Calculated properties

Pd2Se3S in P-1 was studied in r²SCAN+rVV10, where its density equals 6.29 g/cm³, its energy above competing phases equals 20 meV/atom and its cohesive energy equals 3.65 eV/atom. Bi2TlO4I in P4/mmm was studied in r²SCAN+rVV10, where its net moment equals 0.00 μB per atom. Ca3SbBr6 in P-3m1 was studied in r²SCAN+rVV10, where its density equals 3.67 g/cm³, its energy above competing phases equals 12 meV/atom and its cohesive energy equals 3.89 eV/atom. RuCrAs in Pnma was studied in GGA-PBE, where its density equals 8.57 g/cm³, its energy above competing phases equals 51 meV/atom, its cohesive energy equals 4.76 eV/atom and its states at Fermi level equals 0.04 per eV per atom. Within r²SCAN+D4, hexagonal LaO3H3 is found to have a volume of 10.1 Å³ per atom. Be3Co8Ti5 in Pm-3m was studied in r²SCAN, where its net moment equals 0.13 μB per atom. Within GGA-PBE, TiZrAs in I4/mmm is found to have a volume of 17.8 Å³ per atom. Within r²SCAN, SnMnLi2 in P4/nmm is found to have a density of 4.49 g/cm³ and a cohesive energy of 2.76 eV/atom. TaLaO4 in Cmc21 was studied in HSE, where its energy of formation equals -3.35 eV per atom. YRb3Cl6 in P21/c was studied in r²SCAN, where its electronic permittivity by r2SCAN equals 2.37. Within r²SCAN+rVV10, Rb2Pt3Te4 in Fmmm is found to have an energy of formation of -0.67 eV per atom. Within GGA-PBE, scheelite-type ZnSrF4 is found to have a volume of 15.1 Å³ per atom. In the lab, it shows a volume of 14.42 Å³/atom (diffraction).